## double perovskite La2MgO6Sn
HSE06 results
calculated band-gap energy: 5.78 eV

## Sn3SrTe4 in P4/mmm, #123
HSE06 results
calculated band-gap energy: 0.53 eV

## La2W3O12 in Pbcn
HSE06 results
calculated band-gap energy: 6.27 eV

## GdHgNi2 in Pmma, #51
r2SCAN results
calculated band-gap energy: 0.00 eV

## Fe3Ni12Rh in P4/mmm, #123
r2SCAN results
calculated band-gap energy: 0.00 eV

## Sc3Zr2N5 in Immm
r2SCAN results
calculated band-gap energy: 0.00 eV

## SnTe2 in P-3m1, #164
HSE06 results
calculated band-gap energy: 0.00 eV

## Fe3Ga3Mn2 in C2/m, #12
r2SCAN results
calculated band-gap energy: 0.00 eV

## BaCaO6Ti2 in P4/mmm, #123
HSE06 results
calculated band-gap energy: 3.33 eV

## CaIn2P2 in P6_3/mmc, #194
HSE06 results
calculated band-gap energy: 1.16 eV

## F3MoO in Cmcm, #63
HSE06+D3 results
calculated band-gap energy: 0.88 eV

## F3Ge2HIn4O9 in Pc, #7
HSE06 results
calculated band-gap energy: 3.98 eV

## CdGaSSb in Pca2_1, #29
HSE06 results
calculated band-gap energy: 1.40 eV

## In2Ge2O7 in Fd-3m
HSE06 results
calculated band-gap energy: 3.09 eV
experiment: In2Ge2O7 (C2/m): band gap = 4.43 eV

## Co2Dy5Ru in I4/mcm, #140
r2SCAN results
remark: 4f levels left out
calculated band-gap energy: 0.00 eV

## CdCuGaS3 in Cm, #8
r2SCAN results
calculated band-gap energy: 0.56 eV

## rhombohedral GaLaO3 in R-3c, #167
HSE06 results
calculated band-gap energy: 5.47 eV
experiment: GaLaO3 (orthorhombic perovskite, Pnma): band gap = 4.4 eV

## BaY2NiO5 in Immm
HSE06 results
calculated band-gap energy: 3.62 eV
experiment: band gap = 2.3 eV (photoemission and inverse photoemission)

## BaO7Rb2Ta2 in I4/mmm, #139
r2SCAN results
calculated band-gap energy: 2.60 eV

## Pt2Sr3Zn3 in Cmcm, #63
r2SCAN results
calculated band-gap energy: 0.00 eV

## KNaGeO3 in Pna21, start: r²SCAN
GW (G₀W₀@r2SCAN) results
calculated band-gap energy: 6.33 eV

## As31Ga16Mg8SbSi8 in Cm, #8
r2SCANh results
calculated band-gap energy: 1.60 eV

## DyHgRbTe3 in Cmcm, #63
HSE06 results
remark: 4f levels left out
calculated band-gap energy: 1.64 eV

## Cd2Te3Zn in Cc, #9
HSE06 results
calculated band-gap energy: 1.69 eV